Simulation summary

PBEsol predicts that GaY$_{3}$O$_{6}$ (#36) (+1% axial strain along [001] at fixed cross-section) has a theoretical band gap of 3.74 eV. When unstrained GaY3O6 (Cmc21) is measured, the band gap is 5.49 eV (powder, UV-visible absorption).

PBE gives MgKSb (#129) ((110) in-plane biaxial strain of -4.5%, no out-of-plane cell relaxation) a theoretical band gap of 1.26 eV.

PBE gives ScInCu$_{2}$O$_{4}$ (#162) a theoretical band gap of 1.21 eV.

PBE gives SiGe (Pmma) (-1% biaxial strain in the (010) plane) a theoretical band gap of 0.35 eV. Measurements on Si0.5Ge0.5 (alloy, amorphous) find an optical gap of 1.43 eV (film, hydrogenated a-Si,Ge:H, about 50 at.% Ge, magnetron sputtered, Tauc plot).

optB86b-vdW predicts that Pb$_{3}$Y$_{5}$ (#193) has a theoretical band gap of 0.00 eV.

PBE+D3(BJ) predicts that rhombohedral RbLaS2 (R-3m, #166) (uniaxial strain ∥ [0001]: +1.6%) has a theoretical band gap of 2.42 eV. In the lab, RbLaS2 (R-3m) shows a band gap of 3.84 eV (doped, band edge in photoluminescence excitation).

PBE gives trigonal Te (biaxially strained by -1.5% in the (10$\bar{1}$0) plane) a theoretical band gap of 0.25 eV. Experimentally, unstrained Te (P3121) has a band gap of 0.33 eV (298 K).

PBE gives Cd$_{3}$HgS$_{2}$Se$_{2}$ (#156) ((0001) in-plane biaxial strain of +3%, no out-of-plane cell relaxation) a theoretical band gap of 0.15 eV.

HSE06@PBE predicts that NbLi$_{7}$O$_{6}$ (#146) has a theoretical band gap of 5.82 eV.

HSE06 predicts that fluorite-type SrCl$_{2}$ (relaxed from the Pbcn phase) has a theoretical band gap of 6.76 eV. Experiment gives it a band gap of 7.5 eV.

LDA predicts that Sn$_{3}$S$_{5}$Se (#156) (+2% uniaxial strain parallel to [11$\bar{2}$0]) has a theoretical band gap of 0.54 eV.

r2SCAN+rVV10 predicts that Ni$_{4}$GeSi (#187) has a theoretical band gap of 0.00 eV.

HSE06@PBE gives a sheet of Pt3TeSSe4 (-0.8% uniaxial strain along a shortest lattice vector) a theoretical band gap of 1.51 eV.

HSE06@PBE gives 2H-SnS$_{2}$ (#164) (biaxially strained by -1% in the (0001) plane) a theoretical band gap of 2.08 eV. In experiments on unstrained SnS2 (CdI2 type, P-3m1), the band gap is 2.22 eV (single crystal, 300 K, indirect, allowed transitions, optical absorption).

WC gives a 2D sheet of Sn$_{2}$SeTe (remark: doubtful: the k-points may have missed a band edge, or a crossing of bands) a theoretical band gap of 0.78 eV.

LDA gives CrVAs2Cl2 (P-6m2) (+1% uniaxial strain along [11-20]) a theoretical band gap of 0.00 eV.

PBE0@PBE predicts that SnMgO$_{3}$ (#221) has a theoretical band gap of 2.99 eV. In the lab, SnMgO3 (phase not stated) shows an optical gap of 3.38 eV (film, direct allowed, spray-deposited from 1:1 Mg:Sn solution, annealed at 500 C, Tauc plot).

PBE predicts that Nb$_{2}$NaKO$_{6}$ (#160) has a theoretical band gap of 2.57 eV.

r2SCAN+rVV10 gives Cd2SeTe (R3m) a theoretical band gap of 0.64 eV.

PBEsol gives K3TaNb2O9 (Amm2) (+4.5% biaxial strain in the (100) plane, other dimensions held) a theoretical band gap of 2.48 eV.

r2SCAN gives FeNa$_{2}$O$_{4}$ (#63) ((001) in-plane biaxial strain of -2.4%, no out-of-plane cell relaxation) a theoretical band gap of 1.27 eV.

HSE06@PBE predicts that orthorhombic MgGeN2 (Pna21) has a theoretical band gap of 4.13 eV. When MgGeN2 (Pna21) is measured, the band gap is 4.28 eV (film, optical transmittance).

HSE06@PBE gives Al$_{3}$GaO$_{6}$ (#146) (biaxially strained by -0.75% in the (0001) plane) a theoretical band gap of 7.22 eV. When Al3GaO6 (alloy, R-3c) is measured, the band gap is 7.88 eV (film, XPS energy-loss onset).

HSE06 predicts that WTiO$_{5}$ (#107) (under an applied pressure of 20 GPa) has a theoretical band gap of 2.30 eV.